First-principles data

When rutile HfO₂ is calculated with DFT (PBEsol), the static k value is 26.1. Experiment gives HfO2 (phase not stated) a static permittivity of 25 (gate dielectric).

When MgHgZnS₃ (space group P3m1, #156) (under biaxial strain of -2.4% in the (0001) plane) is calculated with DFT (PBEsol), the volume per atom is 21.7 Å³/atom.

We ran DFT (PBEsol) on Hg₂SeTe (space group R3̄m, #166) and found that its density is 10.08 g/cc, its nearest-neighbor distance averaged over all atoms is 2.898 Å, its a-axis lattice constant is 4.130 Å, its c lattice constant is 20.34 Å and its mean Hg-site bond distance (CN = 6) is 2.926 Å.

We ran PET-OMat-S (machine-learned potential) on B₂NAs (space group P3m1, #156) and found that its ΔHf is 0.16 eV per atom.

We ran DFT (PBEsol) on Ga₂AlN₃ (space group P3m1, #156) (under biaxial strain of +2% in the (112̄0) plane) and found that its calculated minimum direct band gap is 2.053 eV. Experimentally, Ga2AlN3 (alloy, P63mc) has a band gap of 4.09 eV (film, photoluminescence peak).

We ran DFT-LDA on ScAl₃O₆ (space group R3̄, #148) (remark: doubtful: it includes the strain energy of another functional's geometry) and found that its ΔHf is -3.47 eV per atom.

We ran DFT (PBE) on CdMn₃Te₄ (space group P3̄m1, #164) (ε = +3% along [112̄0], all other strain components zero) (remark: not the ground state) and found that its nearest-neighbor distance averaged over all atoms is 2.896 Å, its minimum distance from Mn to its nearest neighbors is 2.856 Å and its largest Mn–ligand distance in the first coordination shell is 2.967 Å.

We ran r2SCAN meta-GGA on Si2GeSn (space group P3m1) (+3% biaxial strain in the (0001) plane) and found that its lowest ω_opt(Γ) (< 0 if imaginary) is 62.54 cm^-1.

We ran PET-MAD-S 1.6+D3(BJ) (machine-learned potential) on Ga₈As₇P (space group P3m1, #156) (under biaxial strain of -1.6% in the (0001) plane) (remark: without LO-TO splitting) and found that its highest Γ-point phonon frequency is 368 cm^-1.

When α-Ge₃N₄ is calculated with HSE06@PBE, the calculated Eg is 3.68 eV.

When TaNbN2 (space group P-6m2) is calculated with DFT (PBEsol) (remark: without LO-TO splitting), the highest Γ-point phonon frequency is 663 cm^-1.

We ran DFT (PBEsol) on TaNbRu2 (space group P4mm) (+1.5% biaxial strain in the (110) plane) and found that its electronic density of states near the Fermi level (within about 0.4 eV) is 0.842 states/eV per atom and its average in-plane stress (tensile positive) is 4.679 GPa.

When Co₂NiCu (space group Pmm2, #25) is calculated with DFT (PBEsol), the electronic density of states near the Fermi level (within about 0.2 eV) is 1.056 states/eV per atom, the average vF is 2.571 10⁵ m/s, the spin polarization around the Fermi energy is -70.21 % and the largest atomic spin magnetic moment is 1.627 μ_B.

When Cd4SeTe3 (space group P3m1) (-2% biaxial strain in the (0001) plane) is calculated with DFT (PBE), the (0001) out-of-plane strain is 1.551 %.

When AgAlSSe (space group R3m) is calculated with MACE-MPA-0 (machine-learned potential), the ΔHf is -0.54 eV per atom.

When a sheet of Ge4NH4I is calculated with DFT (PBE) (remark: doubtful), the CBM depth below vacuum is 3.19 eV.

We ran SevenNet-0 (machine-learned potential) on Ba₂Si₃Ge (space group P1̄, #2) and found that its isotropic shear modulus μ (Hill approximation) is 13.59 GPa, its modulus of elasticity (Hill average) is 36.63 GPa, its maximum zone-centre vibrational frequency of the computational cell is 328.3 cm^-1 and its energy relative to the ordered Imm2 structure is -15.07 meV/atom.

When TaNbCN (space group P3m1, #156) (under biaxial strain of -1.2% in the (101̄0) plane) is calculated with DFT (PBEsol), the volume per atom is 13.2 Å³/atom.

When GeSiO₄ (space group I4̄, #82) (-3% [100] uniaxial strain) is calculated with DFT (PBEsol), the electron effective mass is 0.55 m_0.

When SrHfNi₄Si₄ (space group C2/m, #12) (under biaxial strain of +3% in the (010) plane) is calculated with DFT (PBEsol), the electronic density of states near the Fermi level (within about 0.2 eV) is 0.680 states/eV per atom, the total energy per atom referenced to zero strain is 18.97 meV/atom and the average in-plane stress (tensile positive) is 6.645 GPa.

When ScSb₃Se₄Te₂ (space group R3m, #160) is calculated with DFT-LDA, the calculated minimum direct band gap is 0.150 eV.

We ran CHGNet 0.3.0 (machine-learned potential) on CdS (space group P6₃mc, #186) and found that its volume per atom is 26.2 Å³/atom. Measurements on CdS (F-43m) find a volume of 24.81 Å³/atom (diffraction).

When InBSbAs (space group P3m1, #156) is calculated with r2SCAN meta-GGA, the electronic density of states near the Fermi level (within about 0.2 eV) is 0.378 states/eV per atom and the average vF is 7.868 10⁵ m/s.

We ran DFT (PBE) on Ta3Hf2CrSb2 (space group Pm) and found that its magnetic moment is 0.13 μ_B/atom.

We ran rVV10 on SrRuO₃ (space group I4/mcm, #140) and found that its calculated Eg is 0.00 eV. In the lab, SrRuO3 (Pnma) shows a band gap of 0 eV (a metal, no gap).

We ran r2SCAN meta-GGA on HgZnS₂ (space group P3m1, #156) (at a pressure of 3 GPa) and found that its volume per atom is 21.7 Å³/atom.

We ran PET-OMat-S+D3(BJ) (machine-learned potential) on HfZr₃O₈ (space group Amm2, #38) (under biaxial strain of -0.5% in the (001) plane) and found that its volume per atom is 11.1 Å³/atom.

When TaNbP₂ (space group Cm, #8) (under biaxial strain of +1.6% in the (010) plane) is calculated with DFT (PBEsol), the a-axis lattice constant is 11.96 Å, the b is 3.267 Å, the c lattice constant is 10.12 Å, the density is 8.814 g/cc, the nearest-neighbor distance averaged over all atoms is 2.530 Å and the minimum distance from Ta to its nearest neighbors is 2.525 Å.

We ran DFT (PBEsol) on SnSi₂O₆ (space group C222, #21) (fixed GeSi₂O₆ cell) and found that its calculated Eg is 3.30 eV.

We ran DFT-LDA on CuO (space group P6₃/mmc, #194) (at a pressure of 2 GPa) (remark: doubtful) and found that its electronic density of states near the Fermi level (within about 0.4 eV) is 0.945 states/eV per atom.

When 3C-SiC (space group F4̄3m, #216) ((111)-plane biaxial strain: +2%, cell clamped out of plane) is calculated with DFT (PBE), the nearest-neighbor distance averaged over all atoms is 1.904 Å, the minimum distance from C to its nearest neighbors is 1.904 Å and the largest C–ligand distance in the first coordination shell is 1.927 Å.

When Hf₃Ti₂N₅ (space group C2/m, #12) (under biaxial strain of +1.5% in the (100) plane) is calculated with DFT (PBE), the electronic density of states near the Fermi level (within about 0.2 eV) is 0.396 states/eV per atom, the total energy per atom referenced to zero strain is 7.101 meV/atom and the average in-plane stress (tensile positive) is 6.808 GPa.